First-principles data

When YbRh$_{2}$Ge$_{2}$ (I4/mmm, #139) is calculated with DFT-PBEsol, the maximum-to-minimum directional resistivity ratio is 2.06, the minimum eigenvalue of the electron-phonon resistivity tensor ρ$_{e}$-ph at 300 K is 8.44 uOhm cm, the line resistivity at 8 nm linewidth and 300 K (square cross-section) is 19.5 uOhm cm, the τ$_{Drude}$(300 K) is 25.6 fs, the Drude plasma frequency ω$_{p}$ from PBEsol is 3.85 eV and the electron-phonon resistivity at 77 K in the Ziman approximation is 2.20 uOhm cm.

When InGa3AsP3 (Pmm2) is calculated with a calculation of effective masses (r²SCAN on HSE06's structure, without spin-orbit coupling) (remark: or more), the effective hole mass m$_{h}$* along the direction of largest mass is 50 m0.

We ran a learned potential, quasi-harmonic to first order, on a structure that the potential relaxed and DFT didn't on Y$_{2}$Os$_{3}$Al$_{7}$Si$_{2}$ (Cmcm, #63) and found that its orientationally averaged coefficient of linear thermal expansion α at 300 K from a machine-learned interatomic potential is 8.8 ppm/K, its linear thermal expansivity α averaged over 300–1000 K with a machine-learned force field is 9.5 ppm/K, its mean Grüneisen constant at 300 K using a machine-learned force field is 1.64, its thermal pressure coefficient αK_T at 300 K (MLIP) is 3.71 MPa/K, its α$_{a}$(300 K) from a machine-learned interatomic potential is 8.5 ppm/K and its b-axis CTE at 300 K (ML potential) is 10.8 ppm/K.

We ran r²SCAN+rVV10 on Ra2AsCl (R-3m) and found that its formation energy per atom is -1.9 eV atom⁻¹.

We ran a learned potential, harmonic, on a structure that the potential relaxed and DFT didn't on RbLa$_{2}$CuTeS$_{3}$ (Cmcm, #63) (element: Cu) and found that its frequency of the softest zone-centre optic mode with a machine-learning interatomic potential (negative when imaginary) is 37 cm^-1, its highest Γ-point phonon frequency without LO-TO splitting (machine-learning potential) is 333 cm^-1, its lowest cell-doubling zone-boundary phonon frequency (MLIP, imaginary modes shown as negative) is 23 cm^-1, its wavenumber of the largest imaginary mode from a machine-learned force field (written as negative, 0 if absent) is 0 cm^-1, its maximum phonon frequency (machine-learning potential) is 341 cm^-1 and its first moment of the normalised phonon DOS from a machine-learned potential is 144 cm^-1.

We ran DFT-r2SCAN on NaRhS2 (R3m) and found that its hot-electron energy loss rate due to polar optical phonons is 0.756 eV/ps, its inverse polar-phonon emission rate of hot electrons is 28.5 fs, its hot-electron mass is 0.435 m0, its hot-hole cooling rate due to polar phonons is 1.513 eV/ps, its hot-hole mean free time for polar phonon emission is 14.3 fs and its m* of hot holes is 1.547 m0.

When RaSr$_{2}$Ca (P4/mmm, #123) is calculated with anisotropic Eliashberg theory in PBEsol, the anisotropic Eliashberg T$_{c}$ is 0.0 K.

When Rb2ZrTe2Se (Cmc21) is calculated with r²SCAN+rVV10, the polar well depth is 7.9 meV per atom and the ferroelectric switching barrier is 7.9 meV per atom.

When NH$_{4}$I (P4/nmm, #129) is calculated with r²SCAN+D4, the volume is 14 Å³ per atom.

When Sn2OF2 (C2/m) is calculated with DFT-r2SCAN, the computed Kane energy at the minimum direct band gap is 2.26 eV.

When Na2InPb (Pmmm) is calculated with DFT-PBEsol, the volume is 27 Å³ per atom.

When NiCr$_{2}$Se$_{3}$S (Cm, #8) is calculated with DFT-r2SCAN, the formation energy per atom is -0.7 eV atom⁻¹.

When tungsten diiodide dioxide (WO$_{2}$I$_{2}$) (I4/mmm, #139) is calculated with HSE06 with spin-orbit coupling, the HSE06+SOC band gap is 0.00 eV, the signed inversion gap at the HSE06 level (positive if normal, negative if inverted) is -0.45 eV and the HSE06 topologically non-trivial gap is 0.00 eV.

Experiment gives TaO2 (P42/mnm) a band gap of 0.3 eV (film, spectroscopic ellipsometry). When tantalum dioxide (TaO$_{2}$) (P2$_{1}$/c, #14) is calculated with DFT-HSE06, the HSE06 band gap is 0.91 eV.

When KAsTe$_{2}$ (R$\bar{3}$m, #166) is calculated with r²SCAN+rVV10, the calculated density is 4.83 g/cc, the ΔE vs. competing phases is 68 meV per atom and the cohesive energy (E$_{coh}$) is 2.72 eV atom⁻¹.

We ran DFT-HSE06 on CsAgTe (P4/nmm, #129) and found that its computed smallest valence-to-conduction band separation at the same k-point is 1.87 eV.

When gudmundite (FeSbS) is calculated with DFT-r2SCAN, the formation energy per atom is -0.3 eV atom⁻¹.

We ran r²SCAN, for the best-conducting or the mean polarisation on Rb$_{6}$HCl$_{3}$ (P3m1, #156) and found that its photon energy at which the interband ε$_{2}$ reaches 1 for the best-conducting or the mean polarization is 4.69 eV and its lowest plasmon energy for the electric field along the most conductive direction or averaged over directions is 1.60 eV.

We ran r²SCAN+rVV10 with independent particles and r²SCAN+rVV10's gap, at 589 nm on CsAuSe (Cmcm, #63) (gap: own, wavelength: 589, thickness: 500) and found that its refractive index n at 589 nm (below the direct band gap) is 2.48 and its optical birefringence at λ = 589 nm (provided ħω is below the direct bandgap) is 0.560.

We ran DFT-r2SCAN on double perovskite calcium magnesium tungstate and found that its r2SCAN electronic dielectric constant is 4.08.

When KNaAl$_{2}$S$_{4}$ (I$\bar{4}$, #82) is calculated with r²SCAN+rVV10, the formation energy per atom is -1.4 eV atom⁻¹.

We ran PBEsol, from the optical spectrum on MgIr$_{8}$ (I4/mmm, #139) (wavelength: 633, thickness: 10) and found that its Drude plasma frequency is 4.02 eV.

When DyBiO$_{3}$ (R3c, #161) is calculated with r²SCAN, at 0 K, by one route, the P$_{s}$ is 112.8 μC cm⁻².

We ran DFT-r2SCAN on scheelite-type yttrium arsenate (I4$_{1}$/a, #88) and found that its electron effective mass m* is 0.54 m0.

When Mg4Zn3 (P6/mmm) is calculated with DFT-r2SCAN, the volume is 18 Å³ per atom.

When AcPd (Cmcm) is calculated with DFT-r2SCAN, the calculated density is 9.77 g/cc, the ΔE vs. competing phases is -45 meV per atom, the cohesive energy (E$_{coh}$) is 4.65 eV atom⁻¹ and the density of states at the Fermi energy is 0.63 per eV per atom.

We ran DD-r²SCANH with spin-orbit coupling on CsRbHfCl6 (P3m1) and found that its energy by which the lowest direct gap exceeds the band gap with the DD-r2SCANH functional is 0.00 eV.

When Y$_{3}$Ru (Pnma, #62) is calculated with PBEsol, quasi-harmonic to first order, the average α$_{L}$ (PBEsol, 300–1000 K) is 9.9 ppm/K, the direction-averaged linear CTE at 300 K from PBEsol is 9.5 ppm/K, the PBEsol Grüneisen parameter γ at 300 K is 1.13 and the PBEsol thermal pressure coefficient at 300 K is 1.81 MPa/K.

Experiment gives CaTa4O11 (P6322) a static permittivity of 30 (in the basal plane, LCR meter). We ran DFT-r2SCAN on CaTa4O11 (P6322) and found that its static dielectric constant is 38.

We ran r²SCAN+rVV10, for the best-conducting or the mean polarisation on Zr$_{2}$N$_{2}$Po (P6$_{3}$/mmc, #194) and found that its lowest plasmon energy for the electric field along the most conductive direction or averaged over directions is 1.12 eV.

We ran r²SCAN+rVV10 on YBeCl (P$\bar{3}$m1, #164) and found that its net magnetization is 0.0 μ_B/atom.

We ran DFT-r2SCAN on Ru$_{3}$SnC (Pm$\bar{3}$m, #221) and found that its formation energy per atom is 0.1 eV atom⁻¹.